K2NiF4-type Ca2SiO4, (001) facet, 5.8 Å film / LDA / electron affinity χ 1.27 eV
TiMoCu in P4/nmm, neutral Ti antisite on the Cu site (Ti_Cu), 24-atom cell, from the pure elements / PET-OMAD-S (machine-learned potential) / E_form 0.95 eV
YSc7N8 in Pmmm, Al-for-Sc substitution (Al_Sc) (site 3 of 4), 1 in 14 / GGA-PBEsol / substitution energy 2.52 eV
CaPt2Ga2, (100)-cut slab, about 8 Å thick (on the ordered crystal's own axes), with Ba for the outermost Ca / vdW-DF3-opt2 / calculated VBM–CBM gap 0.00 eV
CsNaTe in P4/nmm, (100) facet, 7.9 Å film / HISS / calculated min. direct gap 2.516 eV
inverse spinel NiFe2O4 in Imma / HSE06 / calculated width of the largest electronic gap close to EF 2.267 eV / calculated electronic gap between occupied and empty levels 2.267 eV / maximum spin magnetic moment on a single atom 4.215 Bohr magnetons [measured: NiFe2O4 (inverse spinel, Fd-3m): ordered moment = 4.73 μB (for Fe, octahedral B site, neutron diffraction)]
Au5Ag2Cu in I4/mmm, (100) facet, 10.0 Å film / HISS (remark: doubtful) / N(E) within ~0.2 eV of EF 0.229 states/eV per atom
Cs5AgBr4 in I4/mmm / PBEsol+D3 / me* 0.38 m0
CaMnRuGe2 in I-4m2, Cd-for-Ca substitution (Cd_Ca), 1 in 5 / r²SCAN+rVV10 / N(E) within ~0.4 eV of EF 0.439 states/eV per atom / spin polarization near the Fermi level -13.55 % / M_tot per cell 15.26 Bohr magnetons / maximum spin magnetic moment on a single atom 3.452 Bohr magnetons
LaTa4O12 in Im-3m, neutral H interstitial, 34-atom cell, from the pure elements / MACE-MPA-0 (machine-learned potential) / E_form 1.87 eV
AgCu2VSe4 in P-42m, neutral Ag antisite on the Cu site (Ag_Cu), 32-atom cell / HSE06 / calculated width of the largest electronic gap close to EF 1.557 eV / calculated electronic gap between occupied and empty levels 1.557 eV
β-Al2TiO5, Cr-for-Al substitution (Cr_Al), 25% Cr / HSE06 / a-axis lattice constant 3.669 angstrom / lattice constant b 9.364 angstrom / c lattice constant 9.596 angstrom / mean dopant–neighbour distance over the 6 closest atoms 1.962 angstrom / change in average atomic volume 2.015 %
MgZn5S5Se in P3m1 / r²SCAN / calculated width of the largest electronic gap close to EF 2.199 eV / calculated electronic gap between occupied and empty levels 2.199 eV
CaIn2Bi2 in P63/mmc / GGA-PBEsol / lowest zone-center optical phonon frequency (negative if imaginary) 20.30 1/cm
HT-TiPtGe in Pnma, (010) surface, 3.9 Å film / HSE06 (remark: doubtful: it includes the strain energy of another functional's geometry) / γ_surf 1.85 J m⁻²
Ti5Mo5Ge3Si3 in Cm / r²SCAN+SOC / N(E) within ~0.4 eV of EF 0.529 states/eV per atom
In2SnS in I-42d / GGA-PBEsol / volume per atom 30.5 Å^3/atom
YGeBi in Cmcm, (001) surface, 8.3 Å film / HISS / calculated VBM–CBM gap 0.00 eV
MgMnZn6 in Amm2, (010) facet, 4.1 Å film / PET-OMat-S (machine-learned potential) / γ_surf 0.93 J m⁻²
Ta4Mo3Ir in Pmmm, Hf substituting for Ta (next to 4 Ir and 4 Mo), 25% Hf / r²SCAN / a-axis lattice constant 3.223 angstrom / lattice constant b 4.543 angstrom / c lattice constant 9.161 angstrom / mean dopant–neighbour distance over the 8 closest atoms 2.802 angstrom / change in average atomic volume 1.725 %
CaMgAu5 in I-4m2 / HSE06 / volume per atom 19.6 Å^3/atom
InGaAl2P2Sb2 in Cm, (010) surface, 8.3 Å film / GGA-PBEsol / calculated VBM–CBM gap 0.87 eV
MgAl2Se4 in P-42m, P substituting for Se, 1 in 16 / HSE06 / a-axis lattice constant 5.447 angstrom / c lattice constant 5.991 angstrom / mean dopant–neighbour distance over the 3 closest atoms 2.410 angstrom / change in average atomic volume 0.099 %
HfSb2 in Pnnm / SG4 / N(E) within ~0.4 eV of EF 0.308 states/eV per atom
cubic ZnS, Si-for-S substitution (Si_S), 1 in 16 / SCAN (remark: doubtful: it includes the strain energy of another functional's geometry) / substitution energy 5.13 eV
NbV5C4 in P4/m / r²SCAN-L / calculated VBM–CBM gap 0.00 eV
Na2AlScSe4 in P2/m / r²SCAN / hole effective mass (harmonic mean over directions) 0.408 m0
Ti2Ru6C in Fm-3m / r²SCAN / N(E) within ~0.4 eV of EF 0.925 states/eV per atom
Sr5MgIn4, (110)-cut slab, about 9 Å thick, with Ga for the outermost In / r²SCAN / N(E) within ~0.2 eV of EF 0.811 states/eV per atom
CuSiO3 in Pmma, As-for-O substitution (As_O) (2-fold site), 1 in 24 / HSE06+D3(BJ) (remark: not the ground state) / calculated width of the largest electronic gap close to EF 1.785 eV / calculated electronic gap between occupied and empty levels 1.785 eV / M_tot per cell 9 Bohr magnetons / maximum spin magnetic moment on a single atom 0.801 Bohr magnetons [measured: undoped CuSiO3 (dehydrated dioptase, R-3): band gap = 3.52 eV (powder, 300 K, UV-VIS reflectance)]
Ca5AuZn4 in P4/mmm, neutral Ca vacancy (V_Ca) (site 2 of 3), 40-atom cell / r²SCAN+SOC / N(E) within ~0.4 eV of EF 0.647 states/eV per atom
Sb2AsS2 in C2/m, Sn-for-As substitution (Sn_As), 1 in 6 / rVV10 / substitution energy 0.65 eV